compound; space group; case; functional; remark; result; observed
Li2AuSn; F-43m; -; DFT (PBEsol); -; B_0 66 GPa; -
HfWN; P3m1; in the HfWC lattice; r2SCAN meta-GGA; -; "ρλ figure of merit for basal-plane transport 13.59 10⁻¹⁶ Ω m²; ρ_0 × λ (∥ c) 10.12 10⁻¹⁶ Ω m²"; -
Ti2Ag; I4/mmm; (001) biaxial strain, ε_∥ = +3%, ε_⊥ = 0; DFT (PBE); -; "D(E) averaged from about 0.2 eV below to about 0.2 eV above E_F 0.635 states/eV per atom; average Fermi velocity 3.417 10⁵ m/s; energy relative to the unstrained structure 20.89 meV per atom; mean in-plane normal stress in the tension-positive convention 6.065 GPa"; -
TiCoCu2; P4mm; -; LDA (VWN); doubtful; D(E) averaged from about 0.2 eV below to about 0.2 eV above E_F 0.559 states/eV per atom; -
Ba2AsCl; R-3m; -; HSE06@PBE; -; theoretical direct gap E_g,dir 1.710 eV; -
ZnCdO2; P4/mmm; -; DFT (PBEsol); -; theoretical band gap 0.00 eV; -
TiHfCN; P3m1; -; revPBE; -; "D(E) averaged from about 0.2 eV below to about 0.2 eV above E_F 0.385 states/eV per atom; average Fermi velocity 4.112 10⁵ m/s"; -
rhombohedral perovskite lanthanum aluminium oxide; -; -; HSE06@PBE; -; theoretical direct gap E_g,dir 5.992 eV; band gap = 5.6 eV (perovskite)
PbBe2P2; P-3m1; -; DFT (PBEsol); -; D(E) averaged from about 0.2 eV below to about 0.2 eV above E_F 0.187 states/eV per atom; -
white tin (elemental tin); -; -; DFT (PBEsol); -; lowest optical phonon frequency at Γ (imaginary shown as negative) 42.48 cm^-1; -
K4ZnAs2; R-3m; at 1.5 gigapascals; r2SCAN meta-GGA; -; theoretical band gap 1.30 eV; -
CaC2-I; I4/mmm; +1% uniaxial strain along [110]; r2SCAN meta-GGA; -; "energy relative to the unstrained structure 0.463 meV per atom; uniaxial normal stress (compression negative) 1.022 GPa"; -
Ag3Au; Fm-3m; -; DFT (PBEsol); -; ΔE_f -0.01 eV atom⁻¹; -
TiNbN2; P-6m2; in the TiMoN2 lattice; WC; -; theoretical band gap 0.00 eV; -
InAl3As4; P-43m; -; GFN1-xTB (tight binding); -; volume 22.6 Å³/atom; -
In2AlAs3; P-3m1; -; DFT-LDA; -; "D(E) averaged from about 0.2 eV below to about 0.2 eV above E_F 0.484 states/eV per atom; shear modulus (VRH average) 29.28 GPa; VRH Young's modulus 78.39 GPa; C11 119.4 GPa; C12 55.89 GPa; C13 68.25 GPa"; -
MoVC; P3m1; -; DFT (PBEsol); -; "lowest optical phonon frequency at Γ (imaginary shown as negative) 230.7 cm^-1; 300 K lattice-scattering resistivity in the basal plane 12.23 μΩ cm; ρ_c (phonon-limited, 300 K) 9.170 μΩ cm; λ_ep 0.292; electronic mean free path ℓ at room temperature 9.028 nm"; -
dipotassium hexafluoronickelate; Fm-3m; -; DFT (PBEsol); without LO-TO splitting; ω_max(Γ) 641 cm^-1; highest zone-centre phonon = 658 cm⁻¹ (nu3 Ni-F stretch)
ε-hafnium(II) hydride; I4/mmm; under biaxial strain of +0.8% in the (001) plane; DFT-LDA; -; "ρλ figure of merit for basal-plane transport 19.27 10⁻¹⁶ Ω m²; ρ_0 × λ (∥ c) 17.79 10⁻¹⁶ Ω m²; energy relative to the unstrained structure 0.673 meV per atom; mean in-plane normal stress in the tension-positive convention 1.675 GPa"; -
MgZn3Se4; P-43m; -; DFT (PBEsol); -; "polycrystalline longitudinal sound velocity 4.401 km s⁻¹; speed of sound (shear waves, polycrystal) 2.237 km s⁻¹; Debye temperature Θ_D from the average sound velocity 261.3 K"; -
MoZr2C2N; P3m1; -; DFT-LDA; -; D(E) averaged from about 0.2 eV below to about 0.2 eV above E_F 0.365 states/eV per atom; -
α-gallium sesquioxide; R-3c; -; DFT (PBEsol); -; theoretical band gap 2.67 eV; band gap = 5.1 eV (α, corundum)
famatinite-type InGa3P4; -; -; HSE06@PBE; -; theoretical direct gap E_g,dir 2.200 eV; -
anti-CdI2-type ditantalum carbide; -; uniaxial [0001] strain of +3%; MACE-MPA-0 (machine-learned potential); -; volume 14.0 Å³/atom; unstrained Ta2C (P-3m1): volume = 13.77 Å³/atom (293 K, diffraction)
HfZrCSi; P4/mmm; -; DFT (PBE); -; "D(E) averaged from about 0.2 eV below to about 0.2 eV above E_F 0.186 states/eV per atom; average Fermi velocity 4.316 10⁵ m/s"; -
GaBAs2; P-4m2; under biaxial strain of -2.4% in the (001) plane; DFT (PBEsol); -; volume 17.3 Å³/atom; -
Sr3CaZn2N4; Amm2; -; DFT (PBEsol); -; "shear modulus (VRH average) 38.73 GPa; VRH Young's modulus 99.08 GPa; highest Gamma-point phonon wavenumber of the calculated cell 679.3 cm^-1; ΔH_mix relative to Ca2ZnN2 (I4/mmm) and Sr2ZnN2 (I4/mmm) 19.21 meV per atom; ν_VRH 0.279; polycrystalline longitudinal sound velocity 5.284 km s⁻¹"; -
B2 YMg; Pm-3m; -; DFT (PBEsol); -; volume 26.5 Å³/atom; volume = 27.20 Å³/atom (diffraction)
GaAlP2; R3m; -; PBEsol on HSE06 bands+SOC; -; "300 K electron mobility averaged over x, y and z 312.0 cm2/V·s; electron mobility perpendicular to the c axis at room temperature 287.3 cm2/V·s; μ_e,∥c (300 K) 361.3 cm2/V·s; hole mobility at room temperature averaged over x, y and z 147.0 cm2/V·s; hole mobility perpendicular to the c axis at room temperature 158.9 cm2/V·s; μ_h along c at room temperature 123.1 cm2/V·s"; -
zinc-blende ZnS; F-43m; -; DFT (PBEsol); -; "average lattice thermal conductivity at room temperature 41.77 W/(m·K); mean κ_lat of the monoisotopic crystal at room temperature 48.33 W/(m·K)"; thermal conductivity = 26.6 W/(m K) (sphalerite)
antifluorite K2Se; Fm-3m; at 1 GPa; DFT (PBEsol); -; "ν_VRH 0.323; polycrystalline longitudinal sound velocity 3.671 km s⁻¹; speed of sound (shear waves, polycrystal) 1.879 km s⁻¹; Debye temperature Θ_D from the average sound velocity 191.9 K"; -
SiS2; P41212; -; DFT (PBEsol); -; Debye temperature Θ_D from the average sound velocity 350.7 K; -